At the SCAN0 level, ordered Si0.5Sn0.5 in Pmma, orthorhombic (+2.4% equibiaxial strain in (001)) shows a calculated energy band gap of 0.9 eV. According to LDA, Mg3Zn3S2Se4 in Cm, monoclinic has a calculated energy band gap of 1.7 eV. According to N12-SX, PdNiTe4 in P2/m, monoclinic has a calculated energy band gap of 0.0 eV. According to HSE, ordered Cs0.5Rb0.5PbI3 in Pmn21, orthorhombic has a calculated energy band gap of 3.1 eV. At the DD-r2SCANH level, RbNaO in R-3m, rhombohedral shows a calculated energy band gap of 2.8 eV. At the HSE level, ScNbO4 in C2/c, monoclinic shows a calculated energy band gap of 4.9 eV. In experiments on ScNbO4 (monoclinic wolframite-type, P2/c), the band gap is 4.8 eV (powder, UV-vis diffuse reflectance). At the SCAN0 level, Al4P3As in Amm2 (-4.5% biaxial strain in the (010) plane) shows a calculated energy band gap of 2.1 eV. At the HSE level, Cd3HgSe4 in I-42m shows a calculated energy band gap of 1.0 eV. According to PBEsol+DMFT, Co3Ni in Pm-3m (at 6 GPa) has a calculated energy band gap of 0.0 eV. According to HSE, NiZn5 in R32 has a calculated energy band gap of 0.0 eV. At the HSE level, Ba2HfS2Se2 in I4/mmm shows a calculated energy band gap of 1.4 eV. At the r2SCAN+SOC level, Ag2B in P-3m1 shows a calculated energy band gap of 0.0 eV. At the revM11 level, hexagonal delafossite ScCuO2 shows a calculated energy band gap of 9.6 eV. Experiment gives ScCuO2 (phase not stated) an optical gap of 3.3 eV. At the PBEsol+DMFT level, V3Al in P4/mmm (-1.6% biaxial strain in the (100) plane) shows a calculated energy band gap of 0.0 eV. In experiments on unstrained V3Al (A15, Pm-3n), the band gap is 0 eV (a metal, no gap). At the vdW-DF2 level, Al2PbBr6 in R3 shows a calculated energy band gap of 2.3 eV. According to HISS, Ti2FeCoAl8 in I4/mmm, tetragonal (with the lattice vectors of Mn2FeCoAl8) has a calculated energy band gap of 0.0 eV. At the optB88-vdW level, ZrW2SSe5 in Cm, monoclinic shows a calculated energy band gap of 0.0 eV. At the HSE level, TaNbMo6 in P4/mmm (+2% biaxial strain in the (100) plane) shows a calculated energy band gap of 0.0 eV. According to HSE, Pb3S2BrCl in Cm, monoclinic has a calculated energy band gap of 2.1 eV. At the HSE level, t-HfO2 ([001], [110] shear strain component = +1.8%) shows a calculated energy band gap of 6.3 eV. As measured, unstrained HfO2 (amorphous) has a band gap of 5.7 eV (electron energy loss spectroscopy). According to PBEsol+D3(BJ), KZn2AlS4 in I-42m, tetragonal has a calculated energy band gap of 1.6 eV. At the r2SCAN+rVV10+SOC level, Hf4NbMoC6 in C2/m shows a calculated energy band gap of 0.0 eV. According to HSE, Sr4AsI5 in C2/m, monoclinic has a calculated energy band gap of 2.7 eV. According to r²SCAN, CdSiBr6 in R-3 has a calculated energy band gap of 1.6 eV.